Calculated properties

According to HSE06 hybrid DFT, tetragonal ScRh [No. 123] has an atomic volume of 16.5 Å³/atom. In the lab, ScRh (Pm-3m) shows a volume of 16.45 Å³/atom (diffraction).

At the r2SCAN meta-GGA level, tetragonal ZnSnSb2 [No. 122] (under biaxial strain of -1% in the (110) plane) shows an atomic volume of 31.1 Å³/atom.

At the HISS level, hexagonal HgTe [No. 194] (P = 2 GPa) (remark: doubtful: it relaxed to a cell whose proportions differ from the given one's by over 8%) shows an atomic volume of 33.4 Å³/atom. In experiments on HgTe (F-43m) at ambient pressure, the volume is 33.50 Å³/atom (diffraction).

At the EAM (force field) level, Zr3PdNiCuAl3 [P-6] (-0.75% biaxial strain in the (11-20) plane) shows an atomic volume of 17.2 Å³/atom.

According to DFT (PBEsol), orthorhombic Bi2GeO5 [No. 36] has an atomic volume of 14.4 Å³/atom. As measured, it has a volume of 14.46 Å³/atom (diffraction).

At the HSE06 hybrid DFT level, orthorhombic CoSn4 [No. 68] shows an atomic volume of 21.7 Å³/atom.

At the r2SCAN meta-GGA level, orthorhombic VCrB2 [No. 38] shows an atomic volume of 8.6 Å³/atom.

According to rev-vdW-DF2, rhombohedral GeSi6C3 [No. 160] has an atomic volume of 14.3 Å³/atom.

At the revTPSS level, tetragonal CrRh2Pb [No. 139] (under biaxial strain of +2% in the (001) plane) shows an atomic volume of 15.8 Å³/atom.

According to mBEEF, tetragonal RbAgHgS2 [No. 119] has an atomic volume of 26.2 Å³/atom.

According to r2SCAN meta-GGA, tetragonal BaSrCa2As2O [No. 107] has an atomic volume of 25.9 Å³/atom.

At the PET-OMat-S (machine-learned potential) level, orthorhombic ScCoAlGa [No. 36] shows an atomic volume of 15.7 Å³/atom.

According to HSE06+D3, rhombohedral SiCl3 [No. 148] (P = 1 GPa) has an atomic volume of 27.7 Å³/atom.

At the PBEsol+D3 level, tetragonal AuInGeS4 [No. 82] shows an atomic volume of 22.5 Å³/atom.

According to DFT (PBEsol), tetragonal WNi5Al4 [No. 123] (under biaxial strain of -3% in the (001) plane) has an atomic volume of 11.8 Å³/atom.

According to r2SCAN meta-GGA, tetragonal V5Te4 [No. 87] (P = 3 GPa) (remark: doubtful) has an atomic volume of 21.8 Å³/atom.

At the HSE06+D3 level, Al2SeSCl2 [Pm] (+2.4% uniaxial strain along [010]) shows an atomic volume of 25.7 Å³/atom.

According to PET-OMat-S (machine-learned potential), V5W3Pd4 [I4mm] (I4mm order with 50% unlike pairs) has an atomic volume of 14.8 Å³/atom.

According to HSE06 hybrid DFT, monoclinic Li2SnTe3 [No. 8] (Imm2 configuration) has an atomic volume of 32.4 Å³/atom.

At the PET-OMAD-S+D3(BJ) (machine-learned potential) level, Hf2SnSSe5 [P3m1] (+1% biaxial strain in the (0001) plane) shows an atomic volume of 23.0 Å³/atom.

At the DFT-LDA level, tetragonal ScPt2Zn [No. 123] shows an atomic volume of 15.1 Å³/atom.

At the MACE-MPA-0 (machine-learned potential) level, monoclinic Mn2Co3Pt4Ni3 [No. 10] (under biaxial strain of +3% in the (001) plane) shows an atomic volume of 13.4 Å³/atom.

According to r2SCAN+D3(BJ), rhombohedral HfTiSnS6 [No. 148] (uniaxial [11-20] strain of +2.25%) has an atomic volume of 21.9 Å³/atom.

At the DFT (PBEsol) level, tetragonal WMnFeGa [No. 93] shows an atomic volume of 12.3 Å³/atom.